Simulation summary

We ran rev-vdW-DF2 on Mo4SSe7 (space group Pm) (-1.5% biaxial strain in the (001) plane) and found that its mean atomic volume is 19.7 Å^3/atom. We ran rev-vdW-DF2 on YGe<sub>2</sub>SbTe<sub>5</sub> (space group #156) (at 4 GPa) and found that its volume strain ε<sub>V</sub> is -7.578 %. When Ba<sub>2</sub>ZrTiO<sub>6</sub> (space group #99) (-3% biaxial strain in the (110) plane, other dimensions held) is calculated with DFT (PBEsol), the computed energy gap is 2.51 eV. Experiment gives unstrained Ba2ZrTiO6 (alloy, Pm-3m) a band gap of 3.3 eV (diffuse reflectance). We ran DFT (LDA) on ordered ZrS<sub>0.5</sub>Se<sub>1.5</sub> (space group #156) (on the lattice of Mo2SSe3) and found that its mean density of states in a window of roughly ±0.2 eV centred on E<sub>F</sub> is 0.666 states/eV per atom. We ran SCAN on rock-salt TiN (space group Fm-3m) (at 10 GPa) and found that its mean atomic volume is 9.2 Å^3/atom. Measurements on TiN (Fm-3m) at ambient pressure find a volume of 9.51 Å³/atom (diffraction). We ran DFT (r2SCAN) on Y2Al3BN6 (space group Cm) (at 4.5 GPa) (remark: doubtful) and found that its electron effective mass m* is 1.32 m_0. We ran DFT (r2SCAN) on elpasolite Rb<sub>2</sub>KInF<sub>6</sub> (+2.4% biaxial strain in the (001) plane) and found that its electron effective mass m* is 0.56 m_0. When H2SO4 (space group P212121) is calculated with rev-vdW-DF2, the computed energy gap is 6.03 eV. When cubic GeSe is calculated with DFT (r2SCAN), the a is 5.619 Å, the D<sub>calc</sub> is 5.676 g/cm3, the mean NN distance is 2.810 Å, the minimum distance from Se to its nearest neighbors is 2.810 Å and the maximum distance from Se to its first-shell neighbors is 2.810 Å. As measured, it has a = 5.73 Å (high-temperature cubic B1). As measured, GeSe (orthorhombic, Pnma) has a density of 5.52 g/cm³. When CuBiF<sub>4</sub> (space group #166) (at 10 GPa) is calculated with WC, the computed lowest direct bandgap is 1.132 eV. We ran WC on ordered Cs<sub>0.25</sub>K<sub>0.75</sub>Cl (space group #221) and found that its computed lowest direct bandgap is 4.609 eV. We ran DFT (PBEsol) on NbW<sub>2</sub> (space group #69) and found that its D<sub>calc</sub> is 15.73 g/cm3, its mean NN distance is 2.726 Å, its a is 3.181 Å, its unit-cell parameter b is 4.508 Å, its c is 13.56 Å and its average nearest-neighbor distance at the 8-coordinate Nb site is 2.775 Å.